Calculated properties

Within rev-vdW-DF2, monoclinic InGa5TeSeS4 in Cm, #8 is found to have an electron effective mass of 0.15 mₑ. The (110) surface of Y2ZrSb3 in I4/mmm (12.0 Å film) was studied in DFT-HSE06 (remark: doubtful: it includes the strain energy of another functional's geometry), where its surface formation energy equals 0.50 J/m2. The neutral point defect V_Si in trigonal SiP in P-3m1, #164 (36-atom simulation cell, P-rich chemical potentials) was studied in rVV10, where its energy of formation equals 2.19 eV. The (100) surface of SrInP in Pnma (7.4 Å film) was studied in DFT-r2SCAN, where its calculated VBM–CBM gap equals 0.00 eV. Within DFT-PBEsol, tetragonal TaRuO4(100) in I41md, #109 (film 10.2 angstroms in thickness) (remark: doubtful) is found to have a workfunction of 5.60 eV. Within r²SCAN+rVV10, a neutral H interstitial in Ga4Se3S in Pmn21 (32-atom cell, from the pure elements) is found to have an energy of formation of 1.72 eV. The neutral point defect C_i in tetragonal Sc2NiIn in P4/mmm, #123 (32-atom simulation cell) was studied in DFT-PBEsol, where its density of states within about 0.4 eV of the Fermi energy equals 0.607 states/eV per atom. Within DFT-PBEsol, Zr substituting for Bi in BiGaO3 in Pcca (1 in 8) is found to have a calculated largest energy gap near the Fermi level of 1.370 eV and a calculated E_LUMO − E_HOMO of 0.000 eV. Within SevenNet-l3i5 (machine-learned potential), monoclinic CsRbIn2O2 in Cm, #8 is found to have a Hill-averaged shear modulus GH of 5.15 GPa, a Young's modulus (Voigt–Reuss–Hill average) of 13.23 GPa, a ν_VRH of 0.284, an aggregate compressional wave velocity VP of 1.938 km/s, a polycrystalline shear wave velocity of 1.065 km/s and a Debye temperature ΘD from the average sound velocity of 114.7 K. Within DFT-PBEsol, the neutral point defect F_i in rhombohedral FrRb2Ag3As2 in R-3m, #166 (pure-element reservoirs, 32-atom supercell) (remark: doubtful) is found to have an energy of formation of -2.81 eV. Within BEEF-vdW, monoclinic Ni3Sb2As2(010) in P21/c, #14 (film 15.9 angstroms in thickness) is found to have a workfunction of 4.85 eV. The neutral point defect Cl_i in monoclinic KTcCl3 in Cc, #9 (pure-element reservoirs, 40-atom supercell) was studied in r²SCAN+rVV10 (remark: doubtful: it includes the strain energy of another functional's geometry), where its energy of formation equals -0.82 eV. Within PET-OMat-S (machine-learned potential), the point defect Sb_Si (4-fold site) in rhombohedral Mo2CoNiSi2 in R3m, #160 (1/8 substitution) is found to have a substitutional energy of 1.26 eV. The (110) surface of Fr2Te3 in Cmc21 (6.9 Å film) was studied in HSE12 (remark: doubtful: it includes the strain energy of another functional's geometry), where its surface formation energy equals 0.10 J/m2. Within DFT-PBEsol, the point defect Zr_Al (6-fold site) in delta-Al3Ni2 (1/18 substitution) is found to have a density of states within about 0.4 eV of the Fermi energy of 0.312 states/eV per atom. Within LC-ωPBE, In2Ta2CO7 in P-1 (close pair) (remark: doubtful: it includes the strain energy of another functional's geometry) is found to have a defect–defect interaction energy (negative if attractive) of -5.497 eV. tetragonal CsSrSb in P4/nmm, #129 was studied in DFT-PBEsol, where its cell volume per atom equals 46.1 Å³ per atom. Within DFT-r2SCAN, tetragonal In5Sn3 in P4/mmm, #123 (remark: doubtful: the k-mesh, or the interpolation on it, may be too coarse) is found to have an a of 3.520 angstrom and a length of lattice vector c of 17.23 angstrom. Within DFT-HSE06, rhombohedral Ba2SrLa4O9 in R3, #146 is found to have an enthalpy of formation of -3.19 eV/atom. Sb4In2Se7SCl2 in P1 was studied in DFT-PBEsol, where its enthalpy of mixing ΔH_mix from the C2/m end members Sb2InSe4Cl and Sb2InS4Cl equals 3.482 meV atom⁻¹. Within BEEF-vdW, orthorhombic Ca2Zn3(100) in Immm, #71 (film 4.4 angstroms in thickness) (remark: doubtful: it includes the strain energy of another functional's geometry) is found to have a surface formation energy of 0.74 J/m2. rhombohedral MgTi2C(11-20) in R3m, #160 (film 6.1 angstroms in thickness) was studied in DFT-PBEsol, where its density of states within about 0.2 eV of the Fermi energy equals 0.866 states/eV per atom. Within PBEsol+SOC, cubic Ca2NiO4 in Fd-3m, #227 is found to have a largest local magnetic moment (spin contribution) of 1.949 μ_B and a maximum on-site orbital magnetic moment (absolute value) of 0.105 μ_B. Within HISS, the point defect Sb_Bi in monoclinic Cu2BiO4 in C2/c, #15 (1/4 substitution) is found to have a total spin magnetic moment of the cell of 6 μ_B and a largest local magnetic moment (spin contribution) of 0.747 μ_B. Within DFT-PBEsol, orthorhombic BaAg2HfSe4(010) in I222, #23 (film 11.4 angstroms in thickness) is found to have a surface formation energy of 0.19 J/m2. orthorhombic TaV5W6 in Immm, #71 was studied in SevenNet-l3i5 (machine-learned potential), where its Hill-averaged shear modulus GH equals 62.46 GPa, its Young's modulus (Voigt–Reuss–Hill average) equals 173.7 GPa, its ν_VRH equals 0.391, its aggregate compressional wave velocity VP equals 4.962 km/s, its polycrystalline shear wave velocity equals 2.102 km/s and its Debye temperature ΘD from the average sound velocity equals 286.5 K. Within DFT (LDA), orthorhombic SrTeO4(100) in Pbcn, #60 (film 8.4 angstroms in thickness) is found to have a CBM depth below vacuum of 5.19 eV. Within vdW-DF, the (100) surface of YBO2Se in Cmc21 (5.6 Å film) is found to have an ionization potential (IP) of 5.24 eV. The (110) surface of Sc3Ru2Ga in P4/mmm (9.1 Å film) was studied in DFT-PBEsol, where its surface formation energy equals 1.89 J/m2. Within DFT-HSE06, Rb2PdSSe in Cmc21 is found to have a cell volume per atom of 29.1 Å³ per atom. As measured, Fe3Si (Fm-3m) has an ordered moment of 1.2 μB (for Fe). Within HSEsol, gupeiite (Fe3Si) is found to have a density of states within about 0.4 eV of the Fermi energy of 0.573 states/eV per atom, a near-EF spin polarization of -59.47 % and a largest local magnetic moment (spin contribution) of 2.850 μ_B. Within BEEF-vdW, the point defect Cu_Nb in rocksalt NbC in Fm-3m, #225 (1/16 substitution) is found to have a density of states within about 0.4 eV of the Fermi energy of 0.415 states/eV per atom.